| compound | symmetry | system | method | remark | result | lab value |
|---|---|---|---|---|---|---|
| Na2UO3 | C2/m | - | PBEsol+U | - | largest atomic spin magnetic moment 2.088 μ_B | - |
| nickel orthosilicate spinel | - | -0.5% axial strain in the [111] direction | PBEsol | - | largest atomic spin magnetic moment 1.552 μ_B; E_strain 0.189 meV per atom; tension-positive uniaxial stress -1.119 GPa | unstrained Ni2SiO4 (Pnma): ordered moment = 2.03 μB (for Ni, 2 K, neutron powder diffraction) |
| CaCu3O4 | Cmmm, #65 | - | r2SCAN+D3(BJ) | - | largest atomic spin magnetic moment 0.573 μ_B | - |
| AgNiI4 | C2, #5 | - | r²SCAN | - | largest atomic spin magnetic moment 1.385 μ_B | - |
| SrMg2NiF8 | P2/m | spins parallel | PBEsol | - | largest atomic spin magnetic moment 1.653 μ_B | - |
| Zr2FeZn3 | P6_3/mmc, #194 | - | r²SCAN | doubtful | largest atomic spin magnetic moment 2.710 μ_B | - |
| Fe2Pt3Pd2 | C2/m, #12 | collinear up-up-down state | r²SCAN | - | largest atomic spin magnetic moment 3.456 μ_B; energy referenced to the calculation started from parallel spins 199.5 meV per Fe atom | - |
| FePd2Cu | I4/mmm, #139 | parallel magnetic moments | rMGGAC | - | largest atomic spin magnetic moment 3.472 μ_B | - |
| C2H8MnN2O4Te2 | P2_1/c, #14 | at 8 GPa | DD-RSH-CAM | - | largest atomic spin magnetic moment 4.644 μ_B | - |
| beta-oxygen | R-3m, #166 | at 0.5 GPa | TASK | - | largest atomic spin magnetic moment 0.670 μ_B | - |
| MgMn2GeO6 | R3 | - | PBEsol | - | largest atomic spin magnetic moment 4.103 μ_B | - |
| Ti2Br5Cl | Amm2 | on the lattice of Zr2Br5Cl | HSE06+D3(BJ) | - | largest atomic spin magnetic moment 0.872 μ_B | - |
| Mg5Ni3O8 | R-3m, #166 | 120-degree spin ordering | PBEsol | - | largest atomic spin magnetic moment 1.538 μ_B; energy relative to the FM-initialized state 23.07 meV per Ni atom | - |
| RbMnVF6 | P312 | - | HSE06 | - | largest atomic spin magnetic moment 4.642 μ_B | - |
| Mn2IrO4 | P2/m, #10 | - | PBEsol | - | largest atomic spin magnetic moment 4.150 μ_B; energy relative to the ordered Cmmm structure 91.74 meV per atom | - |
| Ag2FeSnS4 | Fmm2, #42 | - | LDA | - | largest atomic spin magnetic moment 2.884 μ_B | - |